NbIr in P2/m by MACE-MPA-0 (machine-learned potential) => formation energy -0.50 eV per atom
RhSeSO8 in Cm, #8 by HSE06+D3(BJ) (remark: doubtful: it includes the strain energy of another functional's geometry) => formation energy -0.77 eV per atom
BiGa2AlN4 in Aem2, #39 by MACE-MPA-0 (machine-learned potential) => formation energy -0.34 eV per atom
PbZn4S3Se2 in Imm2, #44 by PET-OMat-S (machine-learned potential) => formation energy -0.65 eV per atom
Mn3CdO4 in R-3m by GGA-PBEsol => formation energy -1.13 eV per atom
CdHgZnTe3 in P3m1, #156 by GGA-PBEsol => formation energy -0.29 eV per atom
Cs2SnCl4I2 in I4/mmm, #139 by BEEF-vdW => formation energy -1.51 eV per atom
ordered InAs0.25Sb0.75 in Pc, #7 by AM05 (remark: doubtful: it includes the strain energy of another functional's geometry) => formation energy -0.13 eV per atom
TaCo3Si5 in Imm2 by MACE-MPA-0 (machine-learned potential) => formation energy -0.41 eV per atom
TiRhPtCu in Pmmm, #47 by r2SCAN+D3(BJ)-ATM => formation energy -0.72 eV per atom
Co2Ag2GaSb in P-6m2, #187 by r2SCAN meta-GGA (remark: doubtful: it includes the strain energy of another functional's geometry) => formation energy 0.26 eV per atom
Sn2Nb2O7 in C2/m, #12 by r2SCAN meta-GGA => formation energy -2.32 eV per atom
Fe4Co8In3Ga in Pm-3m, #221 by GGA-PBEsol => formation energy 0.01 eV per atom
cubic NaTaO3 by MACE-MPA-0+D3(BJ) (machine-learned potential) => formation energy -2.84 eV per atom [observed: NaTaO3 (orthorhombic perovskite, Pnma): formation enthalpy -2.856 eV/atom (powder, 298 K, oxide melt solution calorimetry with thermochemical cycle)]
Mn2HfTeO8 in Cmmm, #65, in the ferromagnetic phase by HSE06 hybrid DFT (remark: doubtful: it includes the strain energy of another functional's geometry) => formation energy -1.86 eV per atom
Ta2RhPt in Cmmm, #65 by r2SCAN meta-GGA => formation energy -0.60 eV per atom
In2GeTe4 in I-4m2, #119 by DFT-LDA (remark: doubtful: it includes the strain energy of another functional's geometry) => formation energy -0.09 eV per atom
LiGaSe2 in I-42d by GGA-PBEsol => formation energy -0.88 eV per atom
SnVS3Se in Pm by r2SCAN meta-GGA (remark: doubtful: it includes the strain energy of another functional's geometry) => formation energy -0.65 eV per atom
LaBi3Mo4N12 in C2, #5 by PET-OMAD-S (machine-learned potential) => formation energy -0.18 eV per atom
Ti3SSe3Te2 in P3m1, #156 by r2SCAN+D3(BJ) => formation energy -1.19 eV per atom
Ti4Ni2Si3Ge in Amm2 by WC (remark: doubtful: it includes the strain energy of another functional's geometry) => formation energy -0.74 eV per atom
La2YIn3Te6 in C2/m, #12 by HSE06 hybrid DFT (remark: doubtful: it includes the strain energy of another functional's geometry) => formation energy -1.21 eV per atom
Se2Cl in C2/m, #12 by rev-vdW-DF2 => formation energy -0.20 eV per atom
SbGaF6 in R-3, #148 by SevenNet-0 (machine-learned potential) => formation energy -2.42 eV per atom
Heusler MnCu2Sb by PET-OMat-S (machine-learned potential) => formation energy 0.21 eV per atom
SrPdBr6 in R-3, #148 by GGA-PBEsol => formation energy -1.04 eV per atom
Cs2TlRhCl6 in Fm-3m, #225 by GGA-PBEsol => formation energy -1.34 eV per atom
Pt10NiPd in P2/m by PET-OMat-S (machine-learned potential) => formation energy 0.01 eV per atom
SrLa2NbO6 in R-3, #148 by r2SCAN meta-GGA => formation energy -3.31 eV per atom
Fe3CoPt2Ni2 in Pmmm, #47 by MACE-MPA-0 (machine-learned potential) => formation energy -0.15 eV per atom
In3CdBi in P21/m, #11 by HSE06 hybrid DFT => formation energy 0.03 eV per atom